First-principles data

## Na9Ga4 (Cmcm)
PET-OMat-S (machine-learned potential) results
remark: without LO-TO splitting
top optical phonon: 187 cm-1

## zincblende MgO
PET-MAD-S 1.6 (machine-learned potential) results
remark: without LO-TO splitting
top optical phonon: 512 cm-1
experimental value: MgO (rocksalt, Fm-3m): highest zone-centre phonon 396.5 cm⁻¹ (single crystal, 295 K, infrared reflectance)

## NaBiZr2O6 (R3)
PBEsol results
remark: without LO-TO splitting
top optical phonon: 762 cm-1

## 2H-WSe2, -3.6% biaxial strain in the (0001) plane, other dimensions held
GFN1-xTB (tight binding) results
remark: without LO-TO splitting
top optical phonon: 323 cm-1
experimental value: unstrained WSe2 (P63/mmc): highest zone-centre phonon 310 cm⁻¹ (resonant Raman scattering)

## NiRu (P4/mmm)
SevenNet-l3i5 (machine-learned potential) results
remark: without LO-TO splitting
top optical phonon: 233 cm-1

## VTi2MoSi8 (P4/mmm)
PET-OMat-S (machine-learned potential) results
remark: without LO-TO splitting
top optical phonon: 365 cm-1

## InGaAlSb3 (P3m1)
MACE-MPA-0 (machine-learned potential) results
remark: without LO-TO splitting
top optical phonon: 287 cm-1

## MgSiN2 (P3m1)
PBEsol results
remark: without LO-TO splitting
top optical phonon: 1041 cm-1
experimental value: MgSiN2 (wurtzite-derived orthorhombic, Pna21): highest zone-centre phonon 1026 cm⁻¹ (powder, Raman)

## Ti2CdPb (Pmmm), +0.75% biaxial strain in the (001) plane
PBE results
remark: without LO-TO splitting
top optical phonon: 210 cm-1

## InAl7 (P4/mmm)
PBEsol results
remark: without LO-TO splitting
top optical phonon: 297 cm-1

## ordered PbCl0.4Br1.6 (P4/n), on the lattice of Ba5Cl2Br8
PET-MAD-S 1.6 (machine-learned potential) results
remark: without LO-TO splitting
top optical phonon: 151 cm-1

## RhO2, 2D sheet
PET-OMat-S (machine-learned potential) results
remark: without LO-TO splitting
top optical phonon: 510 cm-1

## YbTiWO6 (P4mm)
PET-OMat-S (machine-learned potential) results
remark: without LO-TO splitting
top optical phonon: 808 cm-1

## B1 HfC, +3% biaxial strain in the (110) plane
PBE results
remark: without LO-TO splitting
top optical phonon: 426 cm-1

## rutile TiO2 (P4_2/mnm), +3% uniaxial strain along [001], other dimensions held
PBEsol results
remark: without LO-TO splitting
top optical phonon: 764 cm-1
experimental value: unstrained TiO2 (rutile, P42/mnm): highest zone-centre phonon 826 cm⁻¹ (Raman-active B2g mode)

## MnCrAl2 (Fm-3m), on the lattice of MnCrGa2
MACE-MPA-0 (machine-learned potential) results
remark: without LO-TO splitting
top optical phonon: 263 cm-1